First-principles data

[PBE] AlN (aluminum nitride), nanosheet: ionization energy = 5.3 eV
[PBEsol+D4] AuTlTe2 (I-4m2, #119): lowest optical phonon at the zone centre (negative if imaginary) = 43.79 cm⁻¹
[PBE] MnFe2CoPt2 (P2/m) (remark: doubtful): energy of formation = -0.1 eV/atom
[PBE] PbZnS2 (R3m, #160): hole mass (harmonic mean over directions) = 0.812 m_e
[PBEsol] Au2BiCl (R3m, #160): density of states within about 0.2 eV of the Fermi level = 0.310 states/eV per atom, mean Fermi velocity = 5.646 10⁵ m/s
[EAM (force field)] ZrCo2 (Fd-3m) (remark: without LO-TO splitting): top optical phonon = 378 cm-1
[LDA] Fe3Co3Si2 (R3m, #160), -1% biaxial strain in the (0001) plane: volume = 10 Å³/atom
[PET-MAD-S 1.6+D3(BJ) (machine-learned potential)] W3MoS8 (Pmm2, #25), +1.6% biaxial strain in the (010) plane: volume = 18 Å³/atom
[PBEsol] RuCoAl2 (Fm-3m, #225): energy of formation = -0.6 eV/atom
[PBEsol] Ni4AgCuSn2 (R-3m, #166), +0.75% uniaxial strain along [0001]: volume = 14 Å³/atom
[PBEsol+SOC] Al3InP2As2 (Fmm2, #42) (remark: doubtful: it includes the strain energy of another functional's geometry): energy of formation = -0.4 eV/atom
[PBE+U] Sr4Fe6TeO16 (Fmm2, #42): volume = 19 Å³/atom
[PBE] 2H-niobium disulfide, at 4 GPa: density of states within about 0.2 eV of the Fermi level = 0.843 states/eV per atom
[PET-OMAD-S (machine-learned potential)] ScAl3C3 (P63/mmc, #194), +2.25% biaxial strain in the (0001) plane: volume = 12 Å³/atom; vs measured: unstrained ScAl3C3 (P63/mmc): volume = 11.68 Å³/atom (diffraction)
[LDA] orthorhombic-II hafnium oxide, -1.5% biaxial strain in the (100) plane: computed smallest direct gap = 3.083 eV; vs measured: unstrained HfO2 (monoclinic, P21/c): smallest direct gap = 5.61 eV (powder, 300 K, diffuse reflectance)
[r2SCAN] YScInN3 (C2/m, #12), C2/m order with 57% unlike pairs: volume = 13 Å³/atom